| compound | space group | case | functional | remark | magnetic moment per atom [Bohr magnetons per atom] | measured |
|---|---|---|---|---|---|---|
| intermetallic Ru2CoPt4Cu | P4/mmm | (001) in-plane biaxial strain of -0.5% | PBEsol | - | 0.47 | - |
| intermetallic CoLi7 | Fm-3m | - | HSE12 | not the ground state | 0.24 | - |
| intermetallic PuGa2 | P6/mmm | - | PBEsol | - | 1.84 | - |
| GeV2C2Sn | I-4m2 | - | r2SCAN | - | 0.58 | - |
| intermetallic Ru4FeAl3 | P4/mmm | [001] axis strained uniaxially by -1.5% | r2SCAN | - | 0.00 | - |
| FeSi2 | P6/mmm | - | r2SCAN | - | 0.94 | - |
| corundum-type V2O3 | - | [11-20] axis strained uniaxially by +3% | HSE06 | - | 0.80 | - |
| CaCu5-type YCo5 | - | uniaxial [11-20] strain of +2%, laterally clamped | AM05 | - | 1.15 | unstrained YCo5 (P6/mmm): saturation moment per atom 1.283 μB (powder, 4.24 K, magnetization in fields up to 70 kOe) |
| LaIrSbO6 | P-31m | - | optB88-vdW | - | 0.11 | - |
| intermetallic CoRu5Sn6 | C2/m | - | PBEsol | doubtful | 0.20 | - |
| intermetallic Np2Rh2Sn | P4/mbm | uniaxial [001] strain of +3%, laterally clamped | PBEsol | - | 1.33 | - |
| BaFeSeO6 | P312 | in the unit cell of BaFeTeO6 | r2SCAN+SOC | - | 0.22 | - |
| titanium chloride TiCl3 | - | nanosheet | HSEsol | - | 0.25 | - |
| intermetallic Co3Ag4Cu | P2/m | - | rSCAN | - | 0.72 | - |
| intermetallic VPt3 | Pm-3m | - | LDA | doubtful: the run may have ended in a false, metastable or unconverged electronic or spin state | 0.00 | saturation moment per atom 0.025 μB (4.2 K, high-field magnetization to 150 kOe) |
| CrAu4 | I4/m | spins parallel | LDA | - | 0.69 | - |
| intermetallic Ni7Cu2 | C2/m | - | PBEsol | - | 0.40 | - |
| intermetallic CoNi2In3 | P-3m1 | - | PBEsol | - | 0.11 | - |
| calcium manganese antimonide CaMnSb2 | P4/nmm | (001) in-plane biaxial strain of -1.5% | PBEsol | - | 0.00 | - |
| LaCrCl2F4 | I4/mmm | magnetic moments reversed on every other (001) plane | HSE06 | - | 0.00 | - |
| Gd2CN2O2 | P-3m1 | +1.5% biaxial strain in the (0001) plane | HSE06 | - | 2.00 | - |
| intermetallic MnFe3Co3Ni | Pmm2 | in the unit cell of MnFe3Pt3Ni | r2SCAN | - | 2.35 | - |
| Zn2GeVAs4 | I-42m | in the unit cell of Zn2GeSiAs4 | mBEEF | - | 0.13 | - |
| intermetallic FeCo9Ni2 | P3m1 | - | HSE06 | - | 1.88 | - |